Simulation summary

ordered Sr1.5Ca0.5SO (space group Cmmm); r2SCAN meta-GGA; volume per atom 22.2 Å3/atom
AlTiTa2N2 (space group P4/nmm); HSE03; volume per atom 12.4 Å3/atom
SnHgSr (space group P63mc), +2% uniaxial strain along [0001]; r2SCAN meta-GGA; lowest zone-centre optic mode frequency (negative when imaginary) 42.99 cm^-1
PF5 (space group P63/mmc), at 0.5 GPa; PET-MAD-S 1.6+D3(BJ) (machine-learned potential); lowest zone-centre optic mode frequency (negative when imaginary) 55.77 cm^-1
ordered KNa0.5Li0.5ZnS2 (space group C222); DFT (PBEsol); E_form -1.03 eV/atom
Mo, -1.6% biaxial strain in the (110) plane; DFT (PBEsol); volume per atom 15.0 Å3/atom [expt.: unstrained Mo (Im-3m): volume = 15.58 Å³/atom (diffraction)]
Ga3SbAs2 (space group I-4m2); DFT-LDA; volume per atom 24.0 Å3/atom
MgSc2Se2Te2 (space group P1); r2SCAN meta-GGA; electron effective mass m* 1.39 m0